DFT results

DFT (PBEsol) predicts that tetragonal Zn$_4$RbP$_2$As (P4/mmm, tetragonal) has a volume of 20.7 Å³/atom.
vdW-DF3-opt1 predicts that tetragonal AlB$_2$N$_2$P (I$\bar{4}$m2, tetragonal) (under an applied pressure of 5 GPa) has a volume of 9.2 Å³/atom.
HSE06 hybrid DFT gives hexagonal yttrium fluoroselenide (P$\bar{6}$m2, hexagonal) a volume of 18.1 Å³/atom. Experiment gives YSeF (Pnma) a volume of 21.28 Å³/atom (diffraction).
vdW-DF3-opt2 predicts that tetragonal NbTiN (P4/nmm, tetragonal) has a volume of 12.7 Å³/atom.
DFT (PBEsol) gives tetragonal AlGa$_4$Ni$_6$Si (I4/mmm, tetragonal) a volume of 11.6 Å³/atom.
SCAN+rVV10 predicts that Ta4Mo3 (P6/mmm) has a volume of 17.1 Å³/atom.
PET-OMat-S (machine-learned potential) predicts that tetragonal AuTiZr$_2$ (P4/mmm, tetragonal) (+1.6% isotropic strain within the (100) plane) has a volume of 20.5 Å³/atom.
AM05 gives monoclinic LiAuCs$_4$As$_2$ (C2/m, monoclinic) a volume of 36.4 Å³/atom.
r2SCAN meta-GGA gives Ga2Al2Sb3As (Pmm2) a volume of 27.5 Å³/atom.
PET-MAD-S 1.6 (machine-learned potential) gives orthorhombic ZnHg$_3$CdS$_5$ (Imm2, orthorhombic) (under an applied pressure of 2 GPa) a volume of 23.8 Å³/atom.
r2SCAN meta-GGA gives triclinic In$_2$CdZn$_3$P$_2$N$_8$ (P1, triclinic) a volume of 12.0 Å³/atom.
HISS predicts that orthorhombic Ge$_2$AlTaO$_6$ (Pmm2, orthorhombic) has a volume of 11.6 Å³/atom.
HSE06 hybrid DFT predicts that hexagonal AgKTe (P$\bar{6}$2m, hexagonal) has a volume of 28.8 Å³/atom.
HSE12s gives CaRu2P2 (Fmmm) a volume of 15.7 Å³/atom.
r2SCAN meta-GGA gives Hg5ZnS5Te (Cm) a volume of 26.9 Å³/atom.
SCAN+rVV10 gives 8H-silicon carbide (P6$_3$mc, hexagonal) a volume of 10.3 Å³/atom. Measurements on SiC (P63mc) find a volume of 10.34 Å³/atom (8-layer polytype, diffraction).
r2SCAN meta-GGA predicts that double perovskite Ba2MnWO6 (Fm-3m) (remark: not the ground state) has a volume of 13.8 Å³/atom.
r2SCAN meta-GGA predicts that orthorhombic RuNbO$_4$ (Cmmm, orthorhombic) has a volume of 11.2 Å³/atom.
r²SCAN+SOC predicts that hexagonal strontium oxide (P6$_3$/mmc, hexagonal) has a volume of 20.3 Å³/atom. Measurements on SrO (Fm-3m) find a volume of 17.19 Å³/atom (298 K, diffraction).
HSE06 hybrid DFT gives In5NP2As2 (R3m) (at 1 GPa) a volume of 24.3 Å³/atom.
revTPSS predicts that trigonal In$_2$CCl$_2$ (P$\bar{3}$m1, trigonal) has a volume of 21.2 Å³/atom.
r2SCAN meta-GGA predicts that rhombohedral CrZnF$_6$ (R$\bar{3}$, rhombohedral) has a volume of 11.9 Å³/atom.
HSE06 hybrid DFT gives RuMoSi4C6 (P3m1) a volume of 10.9 Å³/atom.
DFT-LDA predicts that tetragonal PdPt$_6$Ti (P4/mmm, tetragonal) (under an applied pressure of 15 GPa) has a volume of 13.9 Å³/atom.
mBEEF predicts that monoclinic Pt$_2$NaKRb$_2$C$_4$ (Cm, monoclinic) (remark: doubtful: the cell isn't fully relaxed) has a volume of 24.6 Å³/atom.
r2SCAN meta-GGA gives monoclinic zirconium digermanide (P2$_1$/m, monoclinic) a volume of 18.2 Å³/atom. When ZrGe2 (Cmcm) is measured, the volume is 17.78 Å³/atom (diffraction).
r2SCAN meta-GGA predicts that rhombohedral GaPd$_2$Ba (R$\bar{3}$m, rhombohedral) has a volume of 23.6 Å³/atom.
rev-vdW-DF2 gives trigonal RhLa$_2$ (P$\bar{3}$m1, trigonal) a volume of 32.4 Å³/atom.
PET-MAD-S 1.6 (machine-learned potential) predicts that orthorhombic Ag$_2$PtPd$_5$ (Immm, orthorhombic) has a volume of 15.5 Å³/atom.
DFT (PBEsol) predicts that orthorhombic AgCuO$_2$ (Pmna, orthorhombic) has a volume of 12.3 Å³/atom. Experimentally, AgCuO2 (R-3m) has a volume of 12.39 Å³/atom (diffraction).
rVV10 gives monoclinic Ga$_3$Li$_3$SSe$_5$ (Cm, monoclinic) a volume of 23.1 Å³/atom.
SCAN+rVV10 gives trigonal WVSe$_2$Te$_2$ (P3m1, trigonal) a volume of 22.9 Å³/atom.